Computed values

PbP2O7 in #4
functional: r2SCAN+rVV10
formation enthalpy: -1.97 eV/atom

junction in Si obtained by diffusing P from a 55 nm surface layer at 1×10²¹ cm⁻³ into a substrate with 5×10¹⁸ cm⁻³ B for 0.001 s at 1250 °C with 1.5 times as many interstitials
functional: r2SCAN solubility by mass action in a pair-diffusion simulation
surface active concentration C_act: 33.8 10¹⁹ cm⁻³

Ac2C2Te (10-1) surface in #12
functional: r2SCAN+rVV10
E_surf: 0.78 J/m^2

LiNdSe2 in #141, hydrogen interstitial
functional: r2SCAN+rVV10, against HSE06's band edges
remark: 4f levels left out
depth of the defect's deepest level from the nearer band edge: 0.59 eV
donor ionisation energy (EC − ED): 0.59 eV
interstitial hydrogen acceptor energy EA − EV: 1.62 eV

NbRh in P4/mmm
functional: DFT (r2SCAN)
formation enthalpy: -0.45 eV/atom

ZnSbF7 in #74
functional: r2SCAN+rVV10
magnetic moment: 0.00 Bohr magnetons per atom

HgSnF6 in #148
functional: hybrid DFT (HSE06)
computed bandgap energy: 4.52 eV

CaPdH2 in P4/mmm, (101) surface
functional: DFT (r2SCAN)
E_surf: 0.71 J/m^2

Ca2BeF6 in #15
functional: a calculation of Ce³⁺'s light (PBEsol ΔSCF and a learned potential's force constants)
Ce³⁺ emission bandwidth at 300 K (each of the two bands): 254 meV

Ta2O5 in #141
functional: DFT (PBEsol)
computed bandgap energy: 2.31 eV
experimental value: Ta2O5 (phase not stated): band gap = 4.2 eV (300 K)

CuSc2PS2 in #160
functional: DFT (r2SCAN)
magnetic moment: 0.00 Bohr magnetons per atom

Pd6Ge2P in Pnma
functional: DFT (r2SCAN)
crystal density: 10.07 g/cm^3
ΔE vs. competing phases: 27 meV atom⁻¹
cohesive energy Ec: 4.47 eV/atom
electronic DOS g(EF): 0.27 per eV per atom

Pd3Ga7 in Im-3m, no spin
functional: DFT (r2SCAN)
cell volume per atom: 16.9 A^3/atom

Ba3Ir4Ge4 in #217
functional: r2SCAN+rVV10
computed bandgap energy: 0.00 eV

TcPd9As in Pmmm
functional: DFT (r2SCAN)
magnetic moment: 0.00 Bohr magnetons per atom

WSe2 with Nb impurities at 10^20.6 cm⁻³, grown at 1000 °C under conditions corresponding to 0.75 on a scale from anion-poor (0) to anion-rich (1)
functional: our DFT code (r2SCAN)
remark: an upper limit
log₁₀ of the concentration of compensating charges in cm⁻³: 12

KPbOF in #129
functional: HSE06+D3
cell volume per atom: 21.7 A^3/atom

sodium-doped SnS with a dopant concentration of 10^15.6 cm⁻³, annealed at 250 °C after growth at 300 °C, an anion share of 1 and a hydrogen partial pressure of 10^0 bar
functional: VASP (PBEsol with hybrid band edges)
remark: hydrogen from H2 or its compound with the anion, whichever gives it the lower chemical potential; an upper limit
log₁₀ of the concentration of compensating charges in cm⁻³: 12

Rb2MoO4 in P21/c
functional: DFT (r2SCAN)
computed minimum direct band gap: 5.05 eV

Fe Σ5(310) GB with both B and Mo
functional: our DFT code (PBE)
GB segregation energy: -1.45 eV per solute
grain-boundary embrittlement energy E_emb: -0.819 eV per solute
GB expansion δz: 0.948 Å

WSeS in Pnma, (001) surface
functional: r2SCAN+rVV10
E_surf: 1.97 J/m^2

RuGa (B2) for Ga richness = 0.6
functional: VASP (PBEsol)
exposure percentage of the dominant crystal planes: 92.1 %
average surface stress f: -1.44 N/m

Ba3NiGa in #187
functional: r2SCAN+rVV10
cell volume per atom: 40.4 A^3/atom

SiC: 4H-SiC with 2 C, 1 F and 1 N added, in charge state +1, structure bc7b53
functional: our DFT code (PBEsol)
net change in energy since the start: -5.47 eV

GdOI in R-3m
functional: r2SCAN+rVV10
maximum on-site magnetic moment: 6.85 Bohr magnetons
magnetization: 0.00 T
energy of the lowest non-ferromagnetic order relative to the ferromagnetic state: -4 meV per magnetic atom

fourfold-coordinated vacancy in polar HfO2 at Δμ(O) = −4.15 eV
functional: VASP (PBEsol, Makov-Payne)
relaxation energy for the first trapped electron: 1.15 eV
binding energy (BE): 0.000 eV

PbGe13O28 in #65
functional: r2SCAN+rVV10
magnetic moment: 0.00 Bohr magnetons per atom

SrPdAs in P63/mmc, (10-12) surface
functional: DFT (r2SCAN)
E_surf: 0.80 J/m^2

Si: the Si(001) surface with 2 C and 1 O added, structure 00dd3d
functional: our DFT code (PBEsol)
net change in energy since the start: -1.65 eV

YB6 (100) surface in #221
functional: DFT (PBE)
remark: perhaps lowered by a distortion
E_surf: 1.95 J/m^2

EuTl2As2 in #166
functional: r2SCAN+rVV10
maximum on-site magnetic moment: 6.78 Bohr magnetons
absolute spin polarisation at the Fermi level: 76 %

C11H6O10 in #14
functional: DFT (r2SCAN)
formation enthalpy: -0.79 eV/atom